Computed values

DFT (PBEsol) gives ordered Cs0.25Rb0.75 in #225 a volume of 90.9 Å³/atom. DFT (PBEsol) gives a (11-20)-oriented surface of AlBP2 in #156 (d_slab = 10.5 Å) a surface energy of 0.59 J/m2. DFT (PBEsol) predicts that a (001)-oriented surface of WMo2 in #69 (d_slab = 6.7 Å) has a work function of 4.72 eV. PET-OMat-S (machine-learned potential) gives a neutral La-on-Y antisite in LaYAl2O6 in R32 (40-atom cell, from the pure elements) a formation energy of -0.04 eV. WC gives a film, in (001) orientation, of NiSi (slab thickness of about 8 Å) a work function of 4.56 eV. DFT (r2SCAN) gives ordered Sn0.5Ge0.5O2 in #7 a mean electron effective mass of 0.47 m_e. In experiments on AlAs (cubic, F-43m), the density is 3.76 g/cm³ (300 K). DFT (PBE) gives wurtzite AlAs a lattice constant a of 4.042 Å, a density of 3.602 g/cm³, a mean distance to the nearest neighbour of 2.478 Å and a mean distance from Al to its 4 nearest neighbours of 2.480 Å. Experiment gives SrTiO3 (Pm-3m) a band gap of 3.25 eV (perovskite, indirect). optB86b-vdW predicts that tausonite (SrTiO3) has a theoretical widest gap near the Fermi level of 1.802 eV and a theoretical gap between filled and empty levels of 1.802 eV. DFT-LDA gives CaF2-type NiSi2 a density of states within about 0.2 eV of the Fermi level of 0.305 states/eV per atom and a mean Fermi velocity of 6.978 10⁵ m/s. MACE-MPA-0 (machine-learned potential) predicts that Ta5NbC2N in P1 has a formation energy of -0.67 eV/atom. DFT (PBE) predicts that a (010)-oriented surface of W3SiGe5 in #42 (d_slab = 7.1 Å) has a work function of 4.38 eV. DFT (PBEsol) predicts that a (11-20)-oriented surface of InGaPSb in #160 (d_slab = 6.3 Å) has a surface energy of 0.43 J/m2. DFT (PBEsol) gives a neutral Ni-site vacancy in rutile-type NiF2 (24 atoms per supercell) a mean outward shift of the defect site's first shell of neighbours of 0.124 Å and a largest shift of a host atom of 0.150 Å. MACE-MPA-0+D3(BJ) (machine-learned potential) gives a neutral Te vacancy in In4TeSeS2 in P3m1 (32-atom cell, from the pure elements) a formation energy of 1.34 eV. AM05 predicts that Cu substituting for Al in B2 AlRh in Pm-3m (1 in 16) has a density of states within about 0.4 eV of the Fermi level of 0.232 states/eV per atom. DFT (r2SCAN) predicts that ScInSiGeO7 in P1 has a formation energy of -2.63 eV/atom. DFT (PBEsol) gives a neutral Te-site vacancy (next to 3 Nb) in NbWTe4 in #187 (relative to the pure elements, supercell of 24 atoms) (remark: doubtful: it includes the strain energy of another functional's geometry) a formation energy of 2.03 eV. Measurements on Si3N4 (phase not stated) find a mean surface energy of 1.8 J/m² (powder, clean, not oxidised). DFT-LDA gives a (0001)-oriented surface of beta-Si3N4 (d_slab = 7.3 Å) (remark: doubtful: it includes the strain energy of another functional's geometry) a surface energy of 3.24 J/m2. As measured, bulk Ti (P63/mmc) has a band gap of 0 eV (a metal, no gap). DFT (PBE) gives a (0001)-oriented surface of hcp Ti (d_slab = 18.6 Å) a theoretical band gap of 0.00 eV. DFT (PBEsol) gives GaAl5As6 in #25 a lattice constant a of 4.017 Å, a lattice constant b of 12.06 Å and a lattice constant c of 5.671 Å. DFT-LDA gives an atomically thin sheet of BP in #194 (N = 2 layers) an ionization energy of 5.35 eV. PET-OMat-S (machine-learned potential) predicts that tetragonal TlInTe2 in #140 has a shear modulus (Hill average) of 7.71 GPa, a Young's modulus (Hill average) of 20.22 GPa, an elastic constant C11 of 25.20 GPa, an elastic constant C12 of 15.15 GPa, an elastic constant C13 of 8.79 GPa and an elastic constant C33 of 46.52 GPa. SevenNet-0 (machine-learned potential) gives a neutral Pt-site vacancy in 1T-PtSe2 in #164 (in-plane strain: -2% biaxial, plane: (0001), cell size: 27 atoms, μ_Se at the Se-rich limit) (remark: doubtful: it includes the strain energy of another functional's geometry) a formation energy of 0.44 eV. MACE-MPA-0 (machine-learned potential) predicts that a Mo substitutional on vanadium in V2N3 in #164 (on 1 of 14 sublattice sites) has a substitution energy of 1.44 eV.